Measurements on Ti2Co (Fd-3m) find a volume of 12.70 Å³/atom (diffraction). Ti2Co [I4/mmm] was studied in GGA-PBEsol, where its V/N equals 13.7 Å^3/atom.
In experiments on Cu2GeSe3 (Cc), the volume is 21.48 Å³/atom (293 K, diffraction). monoclinic copper germanium selenide [Cc, No. 9] was studied in GGA-PBEsol, where its V/N equals 21.1 Å^3/atom.
tetragonal Sc$_3$Se [I-4, No. 82] was studied in MACE-MPA-0 (machine-learned potential), where its V/N equals 21.2 Å^3/atom.
monoclinic Cs$_2$BaZn$_2$S$_4$ [C2/m, No. 12] was studied in GGA-PBEsol, where its V/N equals 29.0 Å^3/atom.
tetragonal AgIn$_5$ [P4/mmm, No. 123] was studied in r²SCAN, where its V/N equals 24.4 Å^3/atom.
Within r²SCAN, orthorhombic Ta$_3$MnIr$_4$ [Cmmm, No. 65] is found to have a V/N of 15.4 Å^3/atom.
monoclinic LaHfNbN$_3$ [P2$_1$/m, No. 11] was studied in SevenNet-l3i5 (machine-learned potential), where its V/N equals 13.5 Å^3/atom.
Within SevenNet-l3i5 (machine-learned potential), monoclinic GaAl$_3$N$_3$As [Pm, No. 6] is found to have a V/N of 13.5 Å^3/atom.
Within GGA-PBEsol, rhombohedral NaAlSn$_2$O$_6$ [R3, No. 146] is found to have a V/N of 11.3 Å^3/atom.
monoclinic Fe$_2$Co$_8$Ni$_5$Pd [Cm, No. 8] was studied in EAM (force field), where its V/N equals 11.4 Å^3/atom.
orthorhombic cobalt tellurite [Pnma, No. 62] was studied in HSE (remark: not the ground state), where its V/N equals 12.1 Å^3/atom.
monoclinic Nb$_2$Ta$_2$VAl [C2/m, No. 12] was studied in GGA-PBEsol, where its V/N equals 16.8 Å^3/atom.
orthorhombic Gd$_2$Pd$_4$Si$_3$Ge [Amm2, No. 38] was studied in GGA-PBEsol, where its V/N equals 17.1 Å^3/atom.
When CaTl3 (Pm-3m) is measured, the volume is 27.54 Å³/atom (diffraction). Within r²SCAN, cubic CaTl$_3$ [Pm-3m, No. 221] is found to have a V/N of 28.1 Å^3/atom.
CrNi5 [P4/mmm] was studied in SevenNet-l3i5 (machine-learned potential), where its V/N equals 10.9 Å^3/atom.
VSn2S2Se4 [Cm] was studied in rVV10, where its V/N equals 24.3 Å^3/atom.
orthorhombic MgCo$_2$As$_2$ [Fmmm, No. 69] was studied in r²SCAN (remark: doubtful), where its V/N equals 15.0 Å^3/atom.
In experiments on YbOBr (P4/nmm), the volume is 19.84 Å³/atom (diffraction). Within rVV10, YbOBr [P4/nmm] is found to have a V/N of 20.1 Å^3/atom.
CsRbInBiI6 [R3] was studied in r²SCAN, where its V/N equals 49.2 Å^3/atom.
orthorhombic K$_4$Au$_2$PSb [Amm2, No. 38] was studied in HSE, where its V/N equals 31.9 Å^3/atom.
triclinic Cs$_4$Cu$_3$NiAs$_4$ [P1, No. 1] was studied in PET-OMat-S (machine-learned potential), where its V/N equals 31.6 Å^3/atom.
As measured, BaIn2O4 (P21/c) has a volume of 14.68 Å³/atom (diffraction). BaIn2O4 [Fd-3m] was studied in MS-B86bl, where its V/N equals 16.5 Å^3/atom.
tetragonal Y$_2$RuNi [P4/mmm, No. 123] was studied in GGA-PBEsol, where its V/N equals 18.7 Å^3/atom.
Within GGA-PBEsol, cubic Mn$_2$CoZn [F-43m, No. 216] (remark: doubtful) is found to have a V/N of 11.5 Å^3/atom.